compound; symmetry; system; experimental value; method; remark; result
K2PdTe2; Immm, no. 71; -; -; r2SCAN; -; "shear modulus (VRH average) 10.76 GPa; Young's modulus E in the Hill approximation 28.21 GPa; ν (Hill average) 0.311; longitudinal acoustic velocity (polycrystalline average) 2.967 km s⁻¹; shear sound speed (polycrystalline) 1.556 km s⁻¹; θD from elastic constants 161.8 K"
In5P3Sb2; C2; -; -; PET-OMAD-S (machine-learned potential); -; B0 54 GPa
NbMo; Fd-3m, no. 227; -; -; PET-OMat-S (machine-learned potential); -; heat of formation -0.06 eV/atom
Al2SnIBr5; P1, no. 1; -; -; PET-OMAD-S+D3(BJ) (machine-learned potential); -; V/N 30.2 Å³ per atom
KPbF2Br (100); Cmcm, no. 63; 11.9 Å film; -; HSE06; -; ionization energy 6.98 eV
AuCu14Al; Amm2, no. 38; neutral Au on the Cu site (Au_Cu) (site 2 of 7), 48-atom cell; -; r2SCAN; -; "average nearest-neighbor outward relaxation at the defect site 0.062 Å; largest host-atom relaxation distance 0.067 Å"
V6AlGe; Pm-3; -; -; r2SCAN; -; "mean density of states in a window of roughly ±0.4 eV centred on EF 1.193 states/eV per atom; spin polarization near EF -16.76 %; largest local magnetic moment (spin contribution) 0.312 Bohr magnetons"
HfGeO4; P4/nbm, no. 125; neutral vacancy on the Ge sublattice (V_Ge), 48-atom cell, from the pure elements; -; r2SCAN+D3(BJ); doubtful; formation energy 9.58 eV
antiperovskite Ca3SnO; Pm-3m; -; volume = 22.59 Å³/atom (diffraction); MACE-MPA-0 (machine-learned potential); -; V/N 23.1 Å³ per atom
CaTl2Br4 (001); C2/m, no. 12; 15.8 Å film; -; GAM; -; electron affinity χ 2.65 eV
BaPbF6; R-3m, no. 166; O substituting for F (O_F), 8.33% O; -; TASK; -; "total spin moment ms of the cell 1 Bohr magnetons; largest local magnetic moment (spin contribution) 0.854 Bohr magnetons"
Ta3Ti2VC6; P-1; neutral H interstitial, 24-atom cell, from the pure elements; -; LDA; doubtful: it includes the strain energy of another functional's geometry; formation energy 0.77 eV
SrMg2O3 (010); Immm, no. 71; 8.3 Å film; -; PBEsol; -; γ_surf 1.00 J/m²
HfTiS2; Imm2; -; -; v2-sregTM; -; mean density of states in a window of roughly ±0.4 eV centred on EF 0.204 states/eV per atom
CoSb2-type IrN2; -; Cr substituting for Ir (Cr_Ir), 1 in 16; -; r2SCAN+rVV10; doubtful: the moment doesn't fit the electron count, so bands are partly filled on this k-mesh; "total spin moment ms of the cell 2.708 Bohr magnetons; largest local magnetic moment (spin contribution) 2.275 Bohr magnetons"
SrIrZn2 (11-20); R-3m, no. 166; 8.6 Å film; -; HSE03; -; mean density of states in a window of roughly ±0.2 eV centred on EF 0.353 states/eV per atom
ZrNb3Al2C2; P3m1, no. 156; -; -; r2SCAN; -; V/N 15.2 Å³ per atom
Hf2S3Se; P21/m; neutral S vacancy (site 2 of 3), 24-atom cell, from the pure elements; -; rVV10; doubtful; formation energy 4.27 eV
TlHgInCl6; P312, no. 149; neutral Li interstitial (Li_i), 27-atom cell; -; PBEsol; doubtful: the moment doesn't fit the electron count, so bands are partly filled on this k-mesh; "total spin moment ms of the cell 0.750 Bohr magnetons; largest local magnetic moment (spin contribution) 0.083 Bohr magnetons"
Li2IrI6; P-31m, no. 162; -; -; HSE06+D3(BJ); doubtful: the cells may be in different spin or electronic states, so their differences needn't come from the stated change; mean density of states in a window of roughly ±0.4 eV centred on EF 0.496 states/eV per atom
CaSnP2O8; C2/m, no. 12; -; -; MACE-MPA-0 (machine-learned potential); -; V/N 13.3 Å³ per atom
Sb2SSe2; R3m; -; -; r2SCAN+D3(BJ); -; V/N 26.1 Å³ per atom
Zr2PdZn2; P4/mbm, no. 127; neutral Zn on the Pd site (Zn_Pd), 30-atom cell, from the pure elements; -; GAM; doubtful: it includes the strain energy of another functional's geometry; formation energy 0.56 eV
brookite TiO2 (010); -; 13.8 Å film; TiO2 (brookite, Pbca): mean surface energy = 1 J/m² (calorimetry); PET-OMAD-S (machine-learned potential); -; γ_surf 1.01 J/m²